DFT results

CaYIr2 (P4/mmm); SG4 (remark: without LO-TO splitting); top optical phonon: 263 cm⁻¹
tetragonal ZrW2Mo5 (No. 139); EAM (force field) (remark: without LO-TO splitting); top optical phonon: 273 cm⁻¹
trigonal Cu2TeF6 (No. 162); SevenNet-l3i5+D3(BJ) (machine-learned potential) (remark: without LO-TO splitting); top optical phonon: 336 cm⁻¹
rhombohedral Ta2PtGa3 (No. 166); PBEsol (remark: without LO-TO splitting); top optical phonon: 349 cm⁻¹
hexagonal-diamond germanium, (11-20)-plane biaxial strain: -1.2%; vdW-DF3-opt2 (remark: without LO-TO splitting); top optical phonon: 291 cm⁻¹ [experiment: unstrained Ge (4-layer polytype, P63/mmc): highest zone-centre phonon = 299 cm⁻¹ (powder, Raman)]
rhombohedral In2N (No. 166); PET-MAD-S 1.6 (machine-learned potential) (remark: without LO-TO splitting); top optical phonon: 271 cm⁻¹
rhombohedral Hg4STe3 (No. 160); PET-OMAD-S (machine-learned potential) (remark: without LO-TO splitting); top optical phonon: 240 cm⁻¹
cubic Yb6LuScO2 (No. 225); MACE-MPA-0 (machine-learned potential) (remark: without LO-TO splitting); top optical phonon: 200 cm⁻¹
triclinic BeAg2GeTe3Se (No. 1), using the BeAg2SnTe3Se cell parameters; PET-OMAD-S (machine-learned potential) (remark: without LO-TO splitting); top optical phonon: 421 cm⁻¹
tetragonal HfZrTi2As2 (No. 107), pressurized to 2.5 GPa; PBEsol (remark: without LO-TO splitting); top optical phonon: 366 cm⁻¹
tetragonal Al8NP7 (No. 115), pressurized to 1.5 GPa; PBEsol (remark: without LO-TO splitting); top optical phonon: 552 cm⁻¹
trigonal Ga3AlN3As (No. 156), +2.4% shear deformation between [1-100] and [11-20]; PET-OMat-S (machine-learned potential) (remark: without LO-TO splitting); top optical phonon: 610 cm⁻¹
tetragonal AgGaSn2 (No. 123); PET-OMat-S (machine-learned potential) (remark: without LO-TO splitting); top optical phonon: 122 cm⁻¹
tetragonal CaIrRuGe2 (No. 119), using the CaCoRuGe2 cell parameters; PBEsol (remark: without LO-TO splitting); top optical phonon: 292 cm⁻¹
monoclinic V4Ni (No. 12), (001)-plane biaxial strain: +3%; r2SCAN (remark: without LO-TO splitting); top optical phonon: 286 cm⁻¹
MgCdO2 (R3m), +1.2% biaxial strain in the (0001) plane; r2SCAN (remark: without LO-TO splitting); top optical phonon: 567 cm⁻¹
trigonal CsRbTeF6 (No. 143); PBEsol (remark: without LO-TO splitting); top optical phonon: 505 cm⁻¹
cubic NbFe4Au (No. 216), using the ZrFe4Au cell parameters; PBEsol (remark: without LO-TO splitting); top optical phonon: 311 cm⁻¹
rhombohedral BSe (boron monoselenide) (No. 166), (0001)-plane biaxial strain: +0.8%; r2SCAN+D3(BJ) (remark: without LO-TO splitting); top optical phonon: 1042 cm⁻¹
rhombohedral Zn2Ga3AlO8 (No. 166), (0001)-plane biaxial strain: +1.5%; PBEsol (remark: without LO-TO splitting); top optical phonon: 678 cm⁻¹
tetragonal SrFeCoSi2 (No. 119), +2.25% biaxial strain parallel to (001), zero out-of-plane strain; HSE06 (remark: without LO-TO splitting); top optical phonon: 404 cm⁻¹
orthorhombic LaAgO3 (No. 40), using the LaCuO3 cell parameters; SevenNet-l3i5 (machine-learned potential) (remark: without LO-TO splitting); top optical phonon: 619 cm⁻¹
tetragonal Co5Li (No. 123); HSE06 (remark: without LO-TO splitting); top optical phonon: 374 cm⁻¹
hexagonal BCl3 (boron trichloride) (No. 176), pressurized to 4 GPa; r2SCAN+D3(BJ) (remark: without LO-TO splitting); top optical phonon: 941 cm⁻¹